crystal & symmetry & case & functional & remark & result & experiment \\
\hline
Hf₂CN & C2/m, no. 12 & under 4.5 GPa pressure & PBEsol & doubtful: two programs disagree under PBEsol & reflectivity R(λ = 589 nm) 36.61 %; k (589 nm) 1.659; k (193 nm) 2.013 & - \\
beta-lead dioxide & - & under biaxial strain of +2% in the (001) plane & PBEsol & - & reflectivity R(λ = 589 nm) 22.06 %; refractive index at 589 nm 2.542; k (589 nm) 0.707; refractive index at 193 nm 2.064; k (193 nm) 0.810 & unstrained PbO2 (P42/mnm): refractive index = 2.3 (at 589 nm) \\
In6PAs5 & R3 & - & PBEsol & - & reflectivity R(λ = 589 nm) 38.46 %; refractive index at 589 nm 4.117; k (589 nm) 0.760; refractive index at 193 nm 1.017; k (193 nm) 2.327 & - \\
ordered Zn₀.₃₇₅Hg₀.₆₂₅Se₀.₅Te₀.₅ & Cm, no. 8 & - & r²SCAN & - & reflectivity R(λ = 589 nm) 31.07 %; refractive index at 589 nm 3.389; k (589 nm) 0.633; refractive index at 193 nm 1.734; k (193 nm) 1.963 & - \\
Mg₂Zr₂PdPtIn₂ & P4̄m2, no. 115 & - & PBEsol & - & reflectivity R(λ = 589 nm) 46.90 %; refractive index at 589 nm 2.843; k (589 nm) 2.578; refractive index at 193 nm 1.315; k (193 nm) 2.458 & - \\
Pd₆Cu₂B & Fm3̄m, no. 225 & under biaxial strain of +3% in the (001) plane & r²SCAN & - & reflectivity R(λ = 589 nm) 63.83 %; refractive index at 589 nm 2.085; k (589 nm) 3.679; k (193 nm) 1.481 & - \\
MnBiNO & P4/nmm, no. 129 & under 12 GPa pressure & PBEsol & - & reflectivity R(λ = 589 nm) 50.48 %; refractive index at 589 nm 3.593; k (589 nm) 2.816; refractive index at 193 nm 2.594; k (193 nm) 2.037 & - \\
Ti₂MoS₂Se₄ & P3m1, no. 156 & - & rVV10 & - & reflectivity R(λ = 589 nm) 36.82 %; refractive index at 589 nm 3.666; k (589 nm) 1.200; refractive index at 193 nm 1.099; k (193 nm) 1.566 & - \\
BiAsSb2S3Te3 & Pm & - & HSE06+D3(BJ) & - & reflectivity R(λ = 589 nm) 54.72 %; refractive index at 589 nm 5.454; k (589 nm) 2.555; refractive index at 193 nm 1.002; k (193 nm) 1.735 & - \\
Ga6P2BiSb3 & P3m1 & - & r²SCAN+D3(BJ) & - & reflectivity R(λ = 589 nm) 38.84 %; refractive index at 589 nm 4.214; k (589 nm) 0.614; refractive index at 193 nm 1.027; k (193 nm) 2.534 & - \\
Nb2Mo5 & R-3m & - & r²SCAN & - & reflectivity R(λ = 589 nm) 60.30 %; refractive index at 589 nm 3.697; k (589 nm) 3.897; refractive index at 193 nm 0.935; k (193 nm) 3.199 & - \\
A15 Nb₃Si & Pm3̄n, no. 223 & under biaxial strain of -2.4% in the (111) plane & r²SCAN & - & reflectivity R(λ = 589 nm) 56.80 %; refractive index at 589 nm 3.735; k (589 nm) 3.487; refractive index at 193 nm 1.875; k (193 nm) 2.387 & - \\
NbRuMo₆ & P4/mmm, no. 123 & - & rSCAN & - & reflectivity R(λ = 589 nm) 64.48 %; refractive index at 589 nm 3.967; k (589 nm) 4.472; refractive index at 193 nm 0.929; k (193 nm) 3.281 & - \\
PtCo₃Al₄ & P4/mmm, no. 123 & +1.5% uniaxial deformation along [110] & PBEsol & - & reflectivity R(λ = 589 nm) 47.49 %; refractive index at 589 nm 2.606; k (589 nm) 2.617; refractive index at 193 nm 2.148; k (193 nm) 2.344 & - \\
MoSnS2Te2 & P-3m1 & - & PBEsol & - & reflectivity R(λ = 589 nm) 60.73 %; refractive index at 589 nm 2.707; k (589 nm) 3.719; refractive index at 193 nm 0.994; k (193 nm) 1.889 & - \\
TiAu₃ & Pmmn, no. 59 & - & r²SCAN+rVV10 & - & reflectivity R(λ = 589 nm) 46.09 %; refractive index at 589 nm 3.163; k (589 nm) 2.478; refractive index at 193 nm 1.122; k (193 nm) 2.036 & - \\
Fe₄AlSi₃ & P4/mmm, no. 123 & (100) biaxial strain, ε_∥ = -2.4%, ε_⊥ = 0 & PBEsol & - & reflectivity R(λ = 589 nm) 52.99 %; refractive index at 589 nm 3.515; k (589 nm) 3.086; refractive index at 193 nm 3.100; k (193 nm) 1.767 & - \\
NbWS₄ & P2/m, no. 10 & - & rev-vdW-DF2 & doubtful: the result may have an error that comes from the set-up or the analysis & reflectivity R(λ = 589 nm) 24.99 %; refractive index at 589 nm 1.785; k (589 nm) 1.327 & - \\
IrNi3SiGe & P-6m2 & - & r²SCAN & - & reflectivity R(λ = 589 nm) 50.85 %; refractive index at 589 nm 2.666; k (589 nm) 2.873; refractive index at 193 nm 2.195; k (193 nm) 2.100 & - \\
CaAg₄P₂ & Cmmm, no. 65 & - & r²SCAN & - & reflectivity R(λ = 589 nm) 46.45 %; refractive index at 589 nm 2.867; k (589 nm) 2.542; refractive index at 193 nm 1.345; k (193 nm) 1.640 & - \\
molybdenum iron boride & P4/mbm, no. 127 & under biaxial strain of +2.4% in the (110) plane & PBEsol & - & reflectivity R(λ = 589 nm) 59.26 %; refractive index at 589 nm 3.641; refractive index at 193 nm 1.650 & - \\
TiMoNiRu₅ & Pmm2, no. 25 & - & PBEsol & - & reflectivity R(λ = 589 nm) 70.75 %; refractive index at 193 nm 0.819 & - \\
carbon monoxide & Pnma, no. 62 & under 0.5 GPa pressure & SCAN0 & doubtful: the result may owe much to the strain of another method's geometry & reflectivity R(λ = 589 nm) 2.627 %; refractive index at 589 nm 1.387; refractive index at 193 nm 1.482; k (193 nm) 0.000 & CO (P213): refractive index = 1.3 (film, at 632.8 nm, 20 K, laser interferometry) \\
Rb₂MoF₆ & P3̄m1, no. 164 & same cell size and shape as Cs₂MoF₆ & r²SCAN & - & reflectivity R(λ = 589 nm) 4.450 %; refractive index at 589 nm 1.535; k (589 nm) 0.000 & - \\